Calculated properties

Task: estimate the r²SCAN result for ThCr2Si2-type SrCo2P2.
Answer: K0 91 GPa

Q: What does r2SCAN+U give for Li2Zn6MnFeO8(CO3)2 [No. 1]?
A: The K0 is 106 GPa.

Q: What does r²SCAN give for YNiAuZn3 [No. 160]?
A: The K0 is 120 GPa.

Q: What does r2SCAN+rVV10 give for TaOI2Br [No. 12]?
A: The K0 is 26 GPa.

Q: What does r2SCAN+U+rVV10 give for Fe2Cr2O9 [No. 2]?
A: The K0 is 74 GPa.

Task: estimate the r²SCAN result for SrO [No. 194].
Answer: K0 75 GPa
As measured, SrO (Fm-3m) has a bulk modulus of 91 GPa (powder, high-pressure X-ray diffraction).

Q: What does r²SCAN give for Mn2TiO6 [No. 4]?
A: The K0 is 194 GPa.

Q: What does r²SCAN give for infinite-layer CaCuO2?
A: The K0 is 137 GPa.
Measurements on it find a bulk modulus of 96 GPa.